| Crystal | Symmetry | System | Theory | Remark | Result | measured |
|---|---|---|---|---|---|---|
| lonsdaleite (C) | P63/mmc | +2% biaxial strain in the (0001) plane | PBEsol | without LO-TO splitting | highest optical phonon frequency at Γ 1268 cm-1 | unstrained C (diamond, Fd-3m): highest zone-centre phonon 1332 cm⁻¹ (single crystal, T2g, Raman) |
| monoclinic ZnCdMg₂O₄ | Pm, #6 | - | PBEsol | doubtful: it includes the strain energy of another functional's geometry | enthalpy of formation -1.92 eV atom⁻¹ | - |
| tetragonal GeSnO₂ | P4/nmm, #129 | P = 4 GPa | rev-vdW-DF2 | - | unit cell dimension a 3.686 Å; c-axis length 8.664 Å; volumetric mass density 6.303 g/cc; ⟨dNN⟩ 2.123 Å; shortest center-to-vertex distance in the O coordination polyhedron 2.097 Å; maximum first-shell bond length around oxygen 2.198 Å | - |
| Mo3TaS8 | P-6m2 | - | optB88-vdW | - | average DOS within approximately ±0.4 eV of the Fermi level 0.179 states/eV per atom | - |
| trigonal YIn₂ScN₄ | P3m1, #156 | (11-20) in-plane biaxial strain of -3% | r²SCAN | - | unit cell dimension a 3.604 Å; c-axis length 10.63 Å; volumetric mass density 5.647 g/cc; ⟨dNN⟩ 2.135 Å; shortest center-to-vertex distance in the In coordination polyhedron 2.166 Å; maximum first-shell bond length around indium 2.202 Å | - |
| monoclinic TeSe₁₁ | C2, #5 | (001) in-plane biaxial strain of +2.4% | PBE+D3(BJ) | - | V/N 25.8 A^3/atom | - |
| rhombohedral Ga₃In₂N₅ | R3m, #160 | +3% shear, axes [1-100] and [11-20] | LDA | doubtful: the gap is so narrow that the bands may be crossed or inverted | calculated minimum direct band gap 0.134 eV | Ga3In2N5 (alloy, P63mc): band gap 2.05 eV (film, optical transmission) |
| pyrochlore indium digermanate | - | - | r²SCAN | - | unit cell dimension a 9.738 Å; volumetric mass density 7.004 g/cc; ⟨dNN⟩ 1.945 Å | - |
| hexagonal Co₆TiGe₆ | P6/mmm, #191 | (11-20) in-plane biaxial strain of -2.4% | PBEsol | - | unit cell dimension a 4.895 Å; c-axis length 7.459 Å; volumetric mass density 8.803 g/cc; ⟨dNN⟩ 2.371 Å; shortest center-to-vertex distance in the Ti coordination polyhedron 2.494 Å; maximum first-shell bond length around titanium 3.134 Å | - |
| orthorhombic WHf₃Si₈ | Amm2, #38 | - | r²SCAN | - | enthalpy of formation -0.36 eV atom⁻¹ | - |
| rhombohedral SnGeSeTe | R3m, #160 | +3% strain along the [0001] axis, no transverse cell relaxation | PBE | without LO-TO splitting | highest optical phonon frequency at Γ 168 cm-1 | - |
| orthorhombic PtCoFe₂ | Cmcm, #63 | - | PBEsol | - | enthalpy of formation -0.04 eV atom⁻¹ | - |